DFT results

Formula & Space group & System & Method & Remark & Result & measured \\
\hline
Mn2 Se1 Te1 & P3m1 & - & DFT-r2SCAN & not the ground state & bulk modulus 48 GPa & - \\
metacinnabar (mercuric sulfide) & - & +1.2% uniaxial strain along [110] & DFT-r2SCAN & - & volume 26.2 Å³/atom & unstrained HgS (F-43m): volume 25.05 Å³/atom (diffraction) \\